Simulation summary

SevenNet-0+D3(BJ) (machine-learned potential) gives silicon(IV) oxide [I41/amd] (-2.4% uniaxial deformation along [100], cell otherwise fixed) a lowest Γ-point phonon frequency excluding acoustic modes (imaginary reported as negative) of 304.0 cm^-1.
PBE gives Ni2In-type Mn2Sn (uniaxially strained by +1% along [1-100]) an a of 4.523 Å, a density ρ of 7.898 g/cm3, a minimum first-shell coordination distance d_min of Mn of 2.600 Å, a maximum first-shell bond length around manganese of 2.974 Å and an average lateral strain of -0.309 %. Measurements on unstrained Mn2Sn (filled NiAs (B8) type, P63/mmc) find a = 4.385, c = 5.504 Å (Mn-saturated at 475 C, X-ray diffraction).
PBE gives the indium gallium aluminum oxide In2GaAlO6 [Cm] (under biaxial strain of +1% in the (100) plane) an atomic volume of 12.3 Å3/atom.
PET-OMat-S (machine-learned potential) gives Ta2WCo9 intermetallic [R3m] (+1.5% uniaxial deformation along [11-20], cell otherwise fixed) an E_strain of 3.167 meV atom⁻¹ and a uniaxial stress (tension positive) of 5.645 GPa.
PBEsol gives C6 Si5 Sn1 [P3m1] (under 5 GPa) an a of 3.134 Å, a c-axis lattice parameter of 15.47 Å, a density ρ of 4.181 g/cm3, an average nearest-neighbor distance of 1.885 Å, a minimum first-shell coordination distance d_min of C of 1.829 Å and a maximum first-shell bond length around carbon of 2.034 Å.
LDA predicts that ilmenite cadmium metatitanate (under biaxial strain of -2% in the (0001) plane) has an E_strain of 10.49 meV atom⁻¹ and a mean biaxial stress (tension positive) of -7.401 GPa.
PBEsol predicts that half-Heusler NbCoSb (+2.4% equibiaxial strain in (001), other strain components zero) (remark: without LO-TO splitting) has a highest-frequency Γ mode without LO–TO splitting of 211 cm^-1.
r2SCAN predicts that an ultrathin sheet of Bi2 Ge1 Te4 (uniaxial ε = -1% along the shortest lattice translation) has an average nearest-neighbor distance of 3.015 Å, a height difference Δz between the highest and lowest atoms of 11.37 Å, a minimum first-shell coordination distance d_min of Ge of 2.828 Å, a maximum first-shell bond length around germanium of 2.847 Å and a transverse in-plane strain ε_trans of 0.298 %.
rigid-ion Morse (force field) gives ordered Mg0.5Zn0.5O [Pmn21] (uniaxially strained by -3% along [010]) an E_strain of 2.929 meV atom⁻¹ and a uniaxial stress (tension positive) of -2.560 GPa.
PET-MAD-S 1.6 (machine-learned potential) gives C1 Ge7 [P-43m] a shear modulus (VRH average) of 52.28 GPa, an E_VRH of 129.2 GPa, a c11 of 133.7 GPa, a c12 of 55.33 GPa and a c44 of 63.42 GPa.
PBEsol gives ScNiO3 [R3] (on the lattice of GaNiO3) (remark: doubtful: the cells may be in different spin or electronic states, so their differences needn't come from the stated change) a DOS within ~0.2 eV of EF of 0.331 states/eV per atom, a spin polarisation in the vicinity of the Fermi level of 99.20 % and a max. atomic spin moment ms of 0.848 μB.
PBEsol predicts that AgIn intermetallic [P3m1] (+1.6% uniaxial deformation along [0001], cell otherwise fixed) (remark: doubtful) has a DOS within ~0.2 eV of EF of 0.322 states/eV per atom.
MACE-MPA-0 (machine-learned potential) predicts that RuIr intermetallic [R-3m] has an atomic volume of 14.2 Å3/atom.
MACE-MPA-0 (machine-learned potential) predicts that rutile niobium(IV) oxide (remark: without LO-TO splitting) has a highest-frequency Γ mode without LO–TO splitting of 534 cm^-1.
r2SCAN+rVV10 gives cuprite red copper oxide an atomic volume of 12.7 Å3/atom. As measured, Cu2O (Pn-3m) has a volume of 12.96 Å³/atom (diffraction).
PBEsol gives the strontium tin sulfide SrSnS2 [Pmm2] a formation enthalpy of -1.33 eV atom⁻¹.
PBEsol predicts that hcp Mg [P63/mmc] (+2.25% uniaxial strain along [11-20], other dimensions held) (remark: without LO-TO splitting) has a highest-frequency Γ mode without LO–TO splitting of 250 cm^-1. When unstrained Mg (hcp, P63/mmc) is measured, the highest zone-centre phonon is 7.23 THz, or 241 cm⁻¹ (290 K, Γ3+ mode, from force-constant fit to measured phonon data).
WC gives the yttrium scandium aluminum oxide Y2ScAlO6 [P-6m2] (under 9 GPa) a mh* (harmonic average over directions) of 1.353 m_e.
PW91 gives Al1 C4 Si1 W6 [P-6m2] a DOS within ~0.4 eV of EF of 0.611 states/eV per atom.
PBE predicts that omeiite (OsAs2) has a mh* (harmonic average over directions) of 1.070 m_e.
LDA predicts that perovskite caesium calcium chloride (under biaxial strain of +3% in the (110) plane) (remark: without LO-TO splitting) has a highest-frequency Γ mode without LO–TO splitting of 299 cm^-1.
PBEsol predicts that the titanium palladium silicide TiPdSi2 [Pmc21] has a DOS within ~0.2 eV of EF of 0.431 states/eV per atom.
r2SCAN gives CuCdInO3 [P3m1] (at 5 GPa) a computed band gap Eg of 0.00 eV.
PBEsol predicts that the barium calcium titanium oxide BaCaTi2O6 [Pm] (under 12 GPa) has a maximum first-shell bond length around titanium of 1.981 Å and a volumetric strain of -6.473 %.
PET-MAD-S 1.6 (machine-learned potential) gives D022 vanadium trialuminide a formation enthalpy of -0.33 eV atom⁻¹. Experimentally, VAl3 (I4/mmm) has a formation enthalpy of -111 kJ/mol, or -0.288 eV per atom (at 298 K, by calorimetry).
r2SCAN predicts that the cesium platinum gold oxide Cs2PtAuO6 [Fm-3m] (under 10 GPa) has a DOS within ~0.2 eV of EF of 1.010 states/eV per atom.
PET-OMat-S (machine-learned potential) gives Hg4S2SeTe [P3m1] (-1% biaxial strain in the (11-20) plane) an E_strain of 1.201 meV atom⁻¹ and a mean biaxial stress (tension positive) of -0.627 GPa.
PBE predicts that Cl1 H2 Na2 Sb1 [Pm] (remark: doubtful) has a mh* (harmonic average over directions) of 0.654 m_e.
HSE06@PBE gives thortveitite-type magnesium diarsenate [C2/m] (uniaxially strained by -2% along [100]) a computed minimum direct band gap of 4.943 eV.
PBEsol predicts that the strontium hafnium manganese oxide Sr2HfMnO6 [P4/mmm] (under biaxial strain of -1.2% in the (001) plane) (remark: not the ground state; doubtful) has a DOS within ~0.2 eV of EF of 0.121 states/eV per atom and a spin polarisation in the vicinity of the Fermi level of 89.24 %.
PBEsol gives TiRuIrAl [P4mm] an a of 3.037 Å, a c-axis lattice parameter of 5.983 Å, a density ρ of 11.08 g/cm3, an average nearest-neighbor distance of 2.599 Å, a minimum first-shell coordination distance d_min of Ti of 2.585 Å and a maximum first-shell bond length around titanium of 3.075 Å.
PBE gives TaMo intermetallic [Cmmm] (+1.6% equibiaxial strain in (001), other strain components zero) an average nearest-neighbor distance of 2.776 Å, a minimum first-shell coordination distance d_min of Mo of 2.776 Å and a maximum first-shell bond length around molybdenum of 2.885 Å.